orthorhombic YZrCo₆B₄ (Pmmm); r²SCAN; Y 4d electron count per atom (filled states): 2.2; centre of gravity of the occupied Y 4d states with respect to the Fermi energy: -3.00 eV; Zr 4d electron count per atom (filled states): 3.0; centre of gravity of the occupied Zr 4d states with respect to the Fermi energy: -2.81 eV; Co 3d electron count per atom (filled states): 7.8; centre of gravity of the occupied Co 3d states with respect to the Fermi energy: -2.40 eV
Na2CeVO4 (P2/m); r2SCAN+U shifted to the HSE06 gap; n(589 nm) nearly ⊥ ab: 1.91; refractive index n_b at 589 nm: 3.10; refractive index at 589 nm in a direction 5° from the a axis: 3.61
LaPtCuSn2 (I-4m2), 119Sn Mössbauer spectrum; r²SCAN; isomer shift (IS) at the Sn site relative to CaSnO₃ or SnO₂: 1.68 mm/s; quadrupole splitting ΔE_Q of Sn: -0.84 mm/s; tin electric field gradient (V_zz): 9.80 ×10²¹ V/m²; EFG asymmetry parameter η at the Sn site: 0.49
rhombohedral Sc₇Cl₁₂ (R3); r2SCAN shifted to the HSE06 gap; refractive index for 589 nm light polarised normal to the c axis: 2.88; real part of the refractive index for E ∥ c at 589 nm: 2.39
MnSnSb (Fddd); r²SCAN; E_form: 0.02 eV/atom
triclinic CH₅N₅O₆PbS (P-1); r2SCAN+rVV10; Pb 6s electron count per atom (filled states): 1.9; lead 6s band centre (filled states only, valence band top at zero): -5.72 eV; Pb 6p electron count per atom (filled states): 1.1; lead 6p band centre (filled states only, valence band top at zero): -3.31 eV; C 2p electron count per atom (filled states): 1.9; carbon 2p band centre (filled states only, valence band top at zero): -5.84 eV
orthorhombic Nb₂PdAu (Cmmm); r²SCAN; calculated band gap in the presence of spin-orbit coupling: 0.00 eV
Au3TaSe4 (P-43m); HSE06; calculated E_g: 1.29 eV
orthorhombic Ti₃Nb₁₃ (Amm2); r²SCAN; real part of the dielectric function at 633 nm: -4.2; imaginary part of the dielectric function at 633 nm: 15
trigonal Sc₃NiPt₂ (P-3m1); r²SCAN; d_NN(Sc–Ni): 2.75 Å; d_NN(Sc–Pt): 2.75 Å
orthorhombic YHfAu₆ (Pmm2); r²SCAN; smallest gold–gold separation d_min: 2.84 Å; d_NN(Hf–Au): 2.88 Å; d_NN(Y–Au): 2.96 Å
monoclinic Al₂O₃ (aluminium oxide) (C2/m); r²SCAN; hole effective mass along a: 1.8 m_0; b-axis hole mass m_h,b: 5.8 m_0
trigonal CsInNpCl₆ (P312); r2SCAN+rVV10; E_form: -1.98 eV/atom
Sc2HfZr3N6 (C2/m); r²SCAN; intensity reflection coefficient at 450 nm: 7 %; intensity reflection coefficient at 550 nm: 85 %; intensity reflection coefficient at 633 nm: 90 %; intensity reflection coefficient at 650 nm: 90 %
Ti4Ni5Zn (P4/mmm); r²SCAN; d_NN(Ni–Zn): 2.53 Å; d_NN(Ti–Ni): 2.54 Å
PbSn(AsO4)2 (C2/m); r²SCAN; average Bader volume of Pb: 22.4 Å3; average Bader volume of Sn: 9.7 Å3; average Bader volume of As: 7.9 Å3; average Bader volume of O: 15.5 Å3
rhombohedral CaHfAsP (R3m); r²SCAN; phosphorus electric field gradient (V_zz): -0.63 ×10²¹ V/m²; EFG asymmetry parameter η at the P site: 0.00
Y3Mg3RhIrCu (P-6); r²SCAN; Y 4d PDOS at E_F (states/eV/Y atom): 0.91; Rh 4d PDOS at E_F (states/eV/Rh atom): 0.35; Ir 5d PDOS at E_F (states/eV/Ir atom): 0.30; Cu 3d PDOS at E_F (states/eV/Cu atom): 0.075
monoclinic MnRh₃Pt (P2₁/m); r²SCAN; average Bader volume of Mn: 10.0 Å3; average Bader volume of Rh: 14.4 Å3; average Bader volume of Pt: 17.0 Å3
orthorhombic TlClO₄ (thallous perchlorate) (Pnma); r²SCAN; thallium electric field gradient (V_zz): -3.11 ×10²¹ V/m²; EFG asymmetry parameter η at the Tl site: 0.23; chlorine electric field gradient (V_zz): -0.52 ×10²¹ V/m²; EFG asymmetry parameter η at the Cl site: 0.59; absolute value of eQV_zz/h at the chlorine nucleus: 1.04 MHz; highest ν_NQR(Cl): 0.546 MHz
monoclinic C₇H₄O₃S (P2₁/c); r2SCAN+rVV10; m*_DOS (electrons): 6.7 m_0; conduction-band effective DOS at 300 K: 4.4e+20 cm^-3; energy separation between the two lowest conduction bands: 0.00 eV; valence-band hole effective mass: 3.4 m_0; density of states effective mass of holes: 11 m_0; effective valence band density of states (300 K): 9.1e+20 cm^-3
orthorhombic Sc₃Ag₄Si₄ (Immm); r²SCAN; average Bader volume of Sc: 12.1 Å3; average Bader volume of Ag: 20.6 Å3; average Bader volume of Si: 20.0 Å3
monoclinic PbTiO₃ (lead titanium oxide) (C2/m); r2SCAN+rVV10; mean atomic volume: 15.3 Å³ per atom; vs measured: PbTiO3 (P4mm): volume 12.68 Å³/atom (298 K, diffraction)
C14H14N2 (P-1); r2SCAN + spin-orbit coupling; spin splitting ΔE_VB: 0.00 meV; coefficient α of the SOC-induced valence-band spin splitting: 0.00 eV Å; SOC-induced conduction-band spin splitting: 0.00 meV; spin-splitting coefficient α_CB: 0.00 eV Å